rhombohedral PbSiCSn in R3m (using the GeSiCSn cell parameters) was studied in SCAN, where its density of electronic states g(E) within roughly 0.2 eV on either side of the Fermi level equals 0.325 states/eV per atom and its Fermi-surface average of v<sub>F</sub> equals 9.379 10⁵ m/s. Within MS2, orthorhombic SnGe in Fmmm (under +0.75% shear between [010] and [100]) is found to have a density of electronic states g(E) within roughly 0.2 eV on either side of the Fermi level of 0.362 states/eV per atom, an energy relative to the unstrained structure of 0.128 meV atom⁻¹ and a shear stress σ<sub>s</sub> of 0.246 GPa. Within r2SCAN+SOC, PdMg in Pm-3m (on the lattice of PdAl) is found to have a density of electronic states g(E) within roughly 0.2 eV on either side of the Fermi level of 0.414 states/eV per atom and a Fermi-surface average of v<sub>F</sub> of 8.038 10⁵ m/s. Within WC, trigonal NbCrMo in P3m1 is found to have a density of electronic states g(E) within roughly 0.2 eV on either side of the Fermi level of 0.593 states/eV per atom and a Fermi-surface average of v<sub>F</sub> of 6.384 10⁵ m/s. Within DFT-PBEsol, trigonal InBAs<sub>2</sub> in P3m1 is found to have a density of electronic states g(E) within roughly 0.2 eV on either side of the Fermi level of 0.184 states/eV per atom and a Fermi-surface average of v<sub>F</sub> of 4.240 10⁵ m/s. Within DFT-PBE, an isolated sheet of CuGaAsCl is found to have a density of electronic states g(E) within roughly 0.2 eV on either side of the Fermi level of 0.508 states/eV per atom. rhombohedral BaSi<sub>2</sub> in R-3m was studied in DFT (LDA), where its density of electronic states g(E) within roughly 0.2 eV on either side of the Fermi level equals 0.359 states/eV per atom. Within DFT-r2SCAN, hexagonal SbMnO<sub>3</sub> in P6<sub>3</sub>/mmc is found to have a density of electronic states g(E) within roughly 0.2 eV on either side of the Fermi level of 0.095 states/eV per atom, a spin polarization ratio near the Fermi energy of 96.90 % and a highest spin magnetic moment among all atomic sites of 3.752 μB. Within DFT-PBE, hexagonal SiC in P6<sub>3</sub>/mmc is found to have a density of electronic states g(E) within roughly 0.2 eV on either side of the Fermi level of 0.120 states/eV per atom and an energy relative to the P63mc phase of 786.5 meV atom⁻¹. tetragonal PbSrNb<sub>2</sub>O<sub>6</sub> in P4/mmm (+2.4% biaxial strain in (001), no Poisson relaxation) was studied in DFT-PBE, where its density of electronic states g(E) within roughly 0.2 eV on either side of the Fermi level equals 0.344 states/eV per atom, its energy relative to the unstrained structure equals 18.11 meV atom⁻¹ and its average in-plane stress (σ<sub>xx</sub> + σ<sub>yy</sub>)/2 (tensile > 0) equals 8.723 GPa. Within DFT-PBE, C54-TiSi<sub>2</sub> (uniaxially strained by -1.5% along [001], zero transverse strain) is found to have a density of electronic states g(E) within roughly 0.2 eV on either side of the Fermi level of 0.360 states/eV per atom, an energy relative to the unstrained structure of 4.347 meV atom⁻¹ and a tension-positive uniaxial stress of -6.553 GPa. Ag2Mn2AsSb in P4mm (on the lattice of Cu2Mn2AsSb) was studied in DFT-PBEsol, where its density of electronic states g(E) within roughly 0.2 eV on either side of the Fermi level equals 0.388 states/eV per atom, its spin polarization ratio near the Fermi energy equals 7.08 % and its highest spin magnetic moment among all atomic sites equals 3.144 μB. Within DFT-r2SCAN, α-NiS in P63/mmc (+2.4% biaxial strain in the (0001) plane) is found to have a density of electronic states g(E) within roughly 0.2 eV on either side of the Fermi level of 0.659 states/eV per atom, a Fermi-surface average of v<sub>F</sub> of 3.466 10⁵ m/s, an energy relative to the unstrained structure of 11.08 meV atom⁻¹ and an average in-plane stress (σ<sub>xx</sub> + σ<sub>yy</sub>)/2 (tensile > 0) of 5.536 GPa. GeGaSbS4 in R3m was studied in rev-vdW-DF2 (remark: doubtful), where its density of electronic states g(E) within roughly 0.2 eV on either side of the Fermi level equals 0.100 states/eV per atom. tetragonal Hf<sub>2</sub>Au in I4/mmm ((001) biaxial strain, ε = +0.75%) was studied in DFT-PBEsol, where its density of electronic states g(E) within roughly 0.2 eV on either side of the Fermi level equals 0.374 states/eV per atom, its Fermi-surface average of v<sub>F</sub> equals 4.741 10⁵ m/s, its energy relative to the unstrained structure equals 1.014 meV atom⁻¹ and its average in-plane stress (σ<sub>xx</sub> + σ<sub>yy</sub>)/2 (tensile > 0) equals 1.091 GPa. In experiments on unstrained SrRuO3 (Pnma), the ordered moment is 1.4 μB (for Ru, neutron powder diffraction). Within DFT-PBEsol, tetragonal perovskite SrRuO<sub>3</sub> in I4/mcm ((001) biaxial strain, ε = -0.75%) is found to have a density of electronic states g(E) within roughly 0.2 eV on either side of the Fermi level of 0.539 states/eV per atom, a spin polarization ratio near the Fermi energy of -17.39 %, a highest spin magnetic moment among all atomic sites of 1.099 μB, an energy relative to the unstrained structure of 1.485 meV atom⁻¹ and an average in-plane stress (σ<sub>xx</sub> + σ<sub>yy</sub>)/2 (tensile > 0) of -2.336 GPa. Within DFT-PBE, TiTaSi2 in P-6m2 (-3.6% biaxial strain in the (010) plane, other dimensions held) is found to have a density of electronic states g(E) within roughly 0.2 eV on either side of the Fermi level of 0.461 states/eV per atom and a Fermi-surface average of v<sub>F</sub> of 5.963 10⁵ m/s. tetragonal NbWO<sub>4</sub> in I-4m2 was studied in MS2, where its density of electronic states g(E) within roughly 0.2 eV on either side of the Fermi level equals 0.237 states/eV per atom. Within DFT (LDA), hexagonal ZrBr<sub>3</sub> in P6<sub>3</sub>/mcm ((11-20) biaxial strain, ε = +2.4%) (remark: doubtful) is found to have a density of electronic states g(E) within roughly 0.2 eV on either side of the Fermi level of 0.471 states/eV per atom. orthorhombic PtCoGeSi in Pmc2<sub>1</sub> was studied in LAK, where its density of electronic states g(E) within roughly 0.2 eV on either side of the Fermi level equals 0.182 states/eV per atom. Within DFT-PBE, trigonal FeCoNi in P3m1 (under +1.2% shear between [0001] and [1-100]) is found to have a density of electronic states g(E) within roughly 0.2 eV on either side of the Fermi level of 1.236 states/eV per atom, a Fermi-surface average of v<sub>F</sub> of 2.424 10⁵ m/s, a spin polarization ratio near the Fermi energy of -72.54 %, a highest spin magnetic moment among all atomic sites of 2.497 μB, an energy relative to the unstrained structure of 0.118 meV atom⁻¹ and a shear stress σ<sub>s</sub> of 0.268 GPa. beta-brass (CuZn) in Pm-3m (-2.4% biaxial strain in the (110) plane) was studied in DFT-r2SCAN, where its density of electronic states g(E) within roughly 0.2 eV on either side of the Fermi level equals 0.230 states/eV per atom, its Fermi-surface average of v<sub>F</sub> equals 13.62 10⁵ m/s, its energy relative to the unstrained structure equals 11.94 meV atom⁻¹ and its average in-plane stress (σ<sub>xx</sub> + σ<sub>yy</sub>)/2 (tensile > 0) equals -7.176 GPa. rock-salt InSb in Fm-3m was studied in DFT-r2SCAN, where its density of electronic states g(E) within roughly 0.2 eV on either side of the Fermi level equals 0.600 states/eV per atom and its Fermi-surface average of v<sub>F</sub> equals 9.940 10⁵ m/s. Within DFT-PBE, WMo6 in Fmmm (+0.75% biaxial strain in the (001) plane) is found to have a density of electronic states g(E) within roughly 0.2 eV on either side of the Fermi level of 0.559 states/eV per atom. trigonal Hf<sub>2</sub>S<sub>3</sub>Te in P3m1 was studied in r2SCAN+rVV10, where its density of electronic states g(E) within roughly 0.2 eV on either side of the Fermi level equals 0.177 states/eV per atom. In experiments on unstrained TiN (NaCl type, Fm-3m), the Young's modulus is 390 GPa. In experiments on unstrained TiN (cubic, Fm-3m), the shear modulus is 192 GPa. Within optB88-vdW, cubic TiN in Fm-3m (using the HfN cell parameters) is found to have a density of electronic states g(E) within roughly 0.2 eV on either side of the Fermi level of 0.571 states/eV per atom, a Fermi-surface average of v<sub>F</sub> of 5.509 10⁵ m/s, a G<sub>H</sub> of 103.2 GPa, a Young's modulus (Voigt–Reuss–Hill average) of 238.3 GPa, a C<sub>11</sub> of 207.7 GPa and a C<sub>12</sub> of 68.72 GPa. rhombohedral CoAg in R-3m was studied in DFT-r2SCAN, where its density of electronic states g(E) within roughly 0.2 eV on either side of the Fermi level equals 0.533 states/eV per atom, its Fermi-surface average of v<sub>F</sub> equals 5.475 10⁵ m/s, its spin polarization ratio near the Fermi energy equals -51.68 % and its highest spin magnetic moment among all atomic sites equals 2.014 μB. Within WC, trigonal Ru<sub>2</sub>CoAl<sub>3</sub> in P-3m1 is found to have a density of electronic states g(E) within roughly 0.2 eV on either side of the Fermi level of 0.704 states/eV per atom. Within DFT-PBE, monoclinic KFeSSe in Cc ((001) biaxial strain, ε = +2.4%) (remark: not the ground state) is found to have a density of electronic states g(E) within roughly 0.2 eV on either side of the Fermi level of 0.523 states/eV per atom, a spin polarization ratio near the Fermi energy of 50.59 %, a highest spin magnetic moment among all atomic sites of 2.213 μB, an energy relative to the unstrained structure of 2.559 meV atom⁻¹ and an average in-plane stress (σ<sub>xx</sub> + σ<sub>yy</sub>)/2 (tensile > 0) of 0.647 GPa. Within MS2, inverse Heusler Fe<sub>2</sub>NiSi (at 20 GPa) is found to have a density of electronic states g(E) within roughly 0.2 eV on either side of the Fermi level of 0.575 states/eV per atom, a Fermi-surface average of v<sub>F</sub> of 4.113 10⁵ m/s, a spin polarization ratio near the Fermi energy of -30.60 % and a highest spin magnetic moment among all atomic sites of 2.533 μB. hexagonal WPtS<sub>4</sub> in P-6m2 was studied in PBE+D3(BJ), where its density of electronic states g(E) within roughly 0.2 eV on either side of the Fermi level equals 0.532 states/eV per atom. Within DFT-r2SCAN, tetragonal Sn<sub>4</sub>ZnSe<sub>5</sub> in I4/mmm (at 3 GPa) (remark: doubtful) is found to have a density of electronic states g(E) within roughly 0.2 eV on either side of the Fermi level of 0.079 states/eV per atom.